We ran r2SCAN on a neutral Ga vacancy (next to 1 Ga and 3 S) in a sheet of Ga2TeS (48-atom cell) and found that its calculated largest eigenvalue gap in the neighborhood of the Fermi level is 1.138 eV and its calculated E_LUMO − E_HOMO is 0.000 eV.
We ran PBE0 on Al5B2N7 (space group R3m) and found that its calculated largest eigenvalue gap in the neighborhood of the Fermi level is 4.618 eV and its calculated E_LUMO − E_HOMO is 4.618 eV.
When barium-site lanthanum (LaBa) in Ba3NiO4 (space group R-3c, #167) (1 in 12) is calculated with r2SCAN+rVV10, the calculated largest eigenvalue gap in the neighborhood of the Fermi level is 0.734 eV and the calculated E_LUMO − E_HOMO is 0.403 eV.
When Ge8Si7Sn (space group P-42m, #111) is calculated with HSE06, the calculated largest eigenvalue gap in the neighborhood of the Fermi level is 1.036 eV and the calculated E_LUMO − E_HOMO is 1.036 eV.
When N6Sr (space group Fddd, #70) is calculated with HSE06, the calculated largest eigenvalue gap in the neighborhood of the Fermi level is 5.004 eV and the calculated E_LUMO − E_HOMO is 5.004 eV.
We ran HSE06+D3(BJ) on ZrTi2SnS8 (space group P2/m) and found that its calculated largest eigenvalue gap in the neighborhood of the Fermi level is 0.735 eV and its calculated E_LUMO − E_HOMO is 0.735 eV.
We ran MVS on BLiMgN2 (space group I-4m2, #119) and found that its calculated largest eigenvalue gap in the neighborhood of the Fermi level is 3.382 eV and its calculated E_LUMO − E_HOMO is 3.382 eV.
We ran r2SCAN on a neutral Ne interstitial in Na2TlNbO4 (space group I-42m) (32-atom cell) and found that its calculated largest eigenvalue gap in the neighborhood of the Fermi level is 3.746 eV and its calculated E_LUMO − E_HOMO is 3.746 eV.
We ran r2SCAN+rVV10 on O4Pb3 (space group Pbam, #55) and found that its calculated largest eigenvalue gap in the neighborhood of the Fermi level is 1.263 eV and its calculated E_LUMO − E_HOMO is 1.263 eV. Measurements on O4Pb3 (red lead, P42/mbc) find a band gap of 2.14 eV.
We ran PBEsol on a neutral tin-on-cadmium antisite defect (SnCd) in CdNa2O4Sn (space group P2/m, #10) (32-atom cell) and found that its calculated largest eigenvalue gap in the neighborhood of the Fermi level is 1.023 eV and its calculated E_LUMO − E_HOMO is 0.000 eV.
We ran r2SCAN0 on tetradymite-type Sb2SeTe2 and found that its calculated largest eigenvalue gap in the neighborhood of the Fermi level is 0.550 eV and its calculated E_LUMO − E_HOMO is 0.550 eV. In experiments on Sb2SeTe2 (R-3m), the band gap is 0.34 eV (296 K, optical transmission).
We ran r2SCAN on Ag2STe (space group P1, #1) and found that its calculated largest eigenvalue gap in the neighborhood of the Fermi level is 0.614 eV and its calculated E_LUMO − E_HOMO is 0.614 eV.
We ran HSE06 on a neutral vacant nitrogen site (VN) (site 2 of 3) in Al4Ga2N3P3 (space group Cm, #8) (24-atom cell) (remark: doubtful) and found that its calculated largest eigenvalue gap in the neighborhood of the Fermi level is 0.229 eV.
When Cd3S4Se4Zn5 (space group P3m1, #156) is calculated with r2SCAN+D3(BJ), the calculated largest eigenvalue gap in the neighborhood of the Fermi level is 1.278 eV and the calculated E_LUMO − E_HOMO is 1.278 eV.
We ran HSE06 on silicon-site carbon (CSi) in Ge5Si2Sn (space group Amm2, #38) (1 in 8) and found that its calculated largest eigenvalue gap in the neighborhood of the Fermi level is 0.219 eV and its calculated E_LUMO − E_HOMO is 0.219 eV.
We ran mBEEF on Al2SnTe (space group I-42d, #122) and found that its calculated largest eigenvalue gap in the neighborhood of the Fermi level is 1.503 eV and its calculated E_LUMO − E_HOMO is 1.503 eV.